Simulation summary

compound & space group & system & experiment & theory & remark & result \\
\hline
monoclinic Ca$_2$Ga$_2$GeO$_7$ & P2$_1$ & - & - & r²SCAN & - & E$_f$ -2.48 eV/atom \\
orthorhombic O$_3$PbZr & - & - & - & DD-RSH-CAM with spin-orbit coupling & - & offset of the lowest direct gap above the band gap calculated with DD-RSH-CAM 0.00 eV \\
monoclinic AgGaMgSe$_3$ & Cm & - & - & r2SCAN+rVV10 & - & G 15 GPa; Young's modulus (Y) 42 GPa \\
InSbTe2 & R-3m & - & - & r2SCAN+rVV10 & - & elongation of the crystal's equilibrium form 1; flatness of the Wulff construction 1.06; fraction of the Wulff shape covered by the predominant {hkl} family 27 %; area-weighted mean surface energy from the Wulff construction 0.379 J m⁻²; E$_{form}$ (5 nm NP) -0.108 eV/atom; sphericity of the Wulff shape 0.96 \\
åkermanite (Ca$_2$MgO$_7$Si$_2$) & - & - & optical gap 7.0 eV (roughly, between 10 K and room temperature, from the excitation spectra of Eu²⁺) & GW (G₀W₀@r2SCAN) & - & calculated band gap 7.75 eV \\
cubic W$_2$Zr & Fd$\bar{3}$m & - & - & r2SCAN+rVV10 & - & net magnetization 0.00 μ_B/atom \\
Nb5Se4 & I4/m & (110) surface & - & the study of adsorption in BEEF-vdW (on RPBE's structures) & - & BEEF-vdW ensemble uncertainty in the H adsorption energy 0.11 eV; BEEF-vdW ensemble uncertainty in the N adsorption energy 0.23 eV; BEEF-vdW ensemble standard deviation of E$_{ads}$(H) − E$_{ads}$(N) 0.24 eV \\
O$_4$SiZn$_2$-II & - & - & - & an optimally tuned hybrid (PBE-based, with a spin-orbit correction) & - & offset of the lowest direct gap above the band gap, calculated with the optimally tuned hybrid 0.07 eV \\
triclinic FHf$_{12}$N$_7$Ti & P1 & non-spin-polarized & - & r²SCAN & - & density ρ 12.77 g/cm3; atomisation energy per atom 6.89 eV/atom; Fermi-level density of states 0.498 per eV per atom \\
ZnSc2S4 & Fd-3m & neutral Zn vacancy, Zn-rich & - & r²SCAN & - & E$_{form}$ 3.87 eV \\
CaIn2O4 & Pnma & - & - & r²SCAN & - & G 71 GPa; Young's modulus (Y) 183 GPa \\
B20 CoSi & - & isolated P solute atom & - & r²SCAN & - & phosphorus heat of solution -0.42 eV; solution energy of P at the solubility limit 0.69 eV; change in supercell volume due to one P atom -0.5 Å^3; solution enthalpy difference (at saturation minus from the element) 1.11 eV \\
PbNiO3 & R3c & - & - & r2SCAN+U & - & G 69 GPa; Young's modulus (Y) 180 GPa \\
cubic CdLa$_{12}$Ni$_6$ & Im$\bar{3}$ & - & - & r²SCAN & - & net magnetization 0.00 μ_B/atom \\
BaHf(BO3)2 & R-3 & - & - & G₀W₀@r2SCAN (with r2SCAN's spin-orbit coupling added) & - & calculated E$_g$^dir (G0W0+SOC) 7.74 eV; calculated minimum direct gap minus fundamental gap from G0W0 with spin-orbit coupling 0.00 eV \\
Ba2PrRuO6 & C2/m & - & - & HSE06 & 4f levels left out & calculated band gap 2.36 eV \\